Computed values

formula, symmetry, system, method, remark, ω_max(Γ) [1/cm], expt.
ordered PbSe0.5Te0.5, Pmm2, "uniaxially strained by +2.4% along [010], zero transverse strain", PET-MAD-S 1.6 (machine-learned potential), without LO-TO splitting, 91, -
MnFe3, Pm-3m, -, MEAM (force field), without LO-TO splitting, 218, -
Fe2CoZn, P4mm, -, HSE06 hybrid DFT, without LO-TO splitting, 287, -
LaCu3Al2, P6/mmm, -, PET-OMat-S (machine-learned potential), without LO-TO splitting, 303, -
AgNaCdSiS4, I-4, at the lattice parameters of AgCuCdSiS4, Hartree-Fock, doubtful: it relaxed to a cell whose proportions differ from the given one's by over 8%; without LO-TO splitting, 554, -
Hg2Br3I, Cm, at 0.5 GPa, r2SCAN+D3(BJ), without LO-TO splitting, 233, -
Pb3MgSe2Te2, R3m, under biaxial strain of +1% in the (10-10) plane, DFT (PBEsol), without LO-TO splitting, 209, -
AgCuZnGeSe4, I-4, -, DFT (PBEsol), without LO-TO splitting, 245, -
Mg2BeCdS4, R3m, -, PET-OMat-S (machine-learned potential), without LO-TO splitting, 609, -
W2MoS6, Cm, -, PET-OMat-S+D3(BJ) (machine-learned potential), without LO-TO splitting, 439, -
YAuOS, R-3m, -, SevenNet-l3i5 (machine-learned potential), without LO-TO splitting, 442, -
SrSnO3, Imma, +6.75% shear strain between [001] and [100], r2SCAN+D3(BJ)-ATM, without LO-TO splitting, 777, -
ordered AlSb0.5As0.5, P4/mmm, -, PET-OMat-S (machine-learned potential), without LO-TO splitting, 262, -
LaNaOTe, P4/nmm, at the lattice parameters of LaNaOSe, r2SCAN meta-GGA, without LO-TO splitting, 460, -
LuScB2O6, R-3, "uniaxially strained by +1% along [0001], zero transverse strain", PET-OMat-S (machine-learned potential), without LO-TO splitting, 1194, -
ScAgTe2, P-421m, -, DFT (PBEsol), without LO-TO splitting, 201, -
InSnSb, P3m1, -, HSEsol, without LO-TO splitting, 131, -
D03 Ta3W, Fm-3m, -, SOGGA, without LO-TO splitting, 187, -
ordered Cd0.8Hg0.2S0.8Te0.2, Imm2, under biaxial strain of +2% in the (001) plane, r2SCAN meta-GGA, without LO-TO splitting, 267, -
ordered Ba0.5Ca0.5LiZn, P-3m1, -, HSE06 hybrid DFT, without LO-TO splitting, 292, -
ordered Hf0.75Ti0.25O2, C2/m, -, PET-OMat-S (machine-learned potential), without LO-TO splitting, 777, -
Ti3GaC2, P63/mmc, -, PET-MAD-S 1.6 (machine-learned potential), without LO-TO splitting, 647, -
Ga3BP4, P-4m2, -, MACE-MPA-0+D3(BJ) (machine-learned potential), without LO-TO splitting, 514, -
NbWTi2C4, R3m, -, PET-OMAD-S (machine-learned potential), without LO-TO splitting, 704, -
VTaMoRu, P4mm, -, SevenNet-l3i5 (machine-learned potential), without LO-TO splitting, 242, -
TaGeP, P4/nmm, -, PET-MAD-S 1.6 (machine-learned potential), without LO-TO splitting, 342, -
Ga2BP3, P3m1, under biaxial strain of -2.25% in the (0001) plane, r2SCAN meta-GGA, without LO-TO splitting, 729, -
Ga5P2As2Sb, R3m, at 6 GPa, GFN1-xTB (tight binding), without LO-TO splitting, 377, -
CrB-type YGe, -, shear strain of +1.2% between the [010] and [100] directions, r2SCAN meta-GGA, without LO-TO splitting, 207, -
CdI2-type SiS2, -, "+3% biaxial strain parallel to (0001), zero out-of-plane strain", r2SCAN+D3(BJ), without LO-TO splitting, 545, "unstrained SiS2 (bulk chain structure of edge-sharing tetrahedra, Ibam): highest zone-centre phonon 630 cm⁻¹ (Raman)"
Ni5Sn, Cmmm, -, r2SCAN meta-GGA, without LO-TO splitting, 268, -
ordered In0.5Al0.5Cl3, C2, under biaxial strain of +1% in the (001) plane, PET-MAD-S 1.6+D3(BJ) (machine-learned potential), without LO-TO splitting, 369, -